crystal & space group & functional & result & measured \\
\hline
Mg14CoFeO16 & Pmmm & r²SCAN+U & b-axis hole effective mass 23 m_e & - \\
KRhP4O12 & C2/m & r²SCAN & energy above hull (E_hull) 0.0 meV/atom; cohesive energy per atom 5.13 eV per atom; calculated density 2.89 g/cm³ & - \\
Cs3Al2H9 & P63/mmc & r²SCAN & minimum aluminum–hydrogen bond distance d_min 1.68 angstrom; minimum cesium–hydrogen bond distance d_min 3.02 angstrom & - \\
Rb4BaPu3O12 & R-3 & r²SCAN+U & calculated minimum direct energy gap 1.24 eV; calculated band gap with SOC 1.13 eV & - \\
FeCo & Imma & r²SCAN & V/N 11.4 A^3/atom & FeCo (Pm-3m): volume = 11.66 Å³/atom (diffraction) \\
C18H14O & P21 & r²SCAN+SOC & spin splitting ΔE_VB 0.00 meV; CB spin splitting 0.00 meV & - \\
Mg14FeVO16 & Pmmm & r²SCAN+U shifted to the HSE06 gap & static refractive index n(0) 1.77; high-frequency dielectric constant ε_∞ 3.12; refractive index at 589 nm 1.79; long-wavelength Δn 0.035; birefringence (λ = 589 nm) 0.058; Abbe number (ν_d) 31 & - \\
Sr2NiAsN & P4/mmm & HSE & calculated band gap 0.00 eV & - \\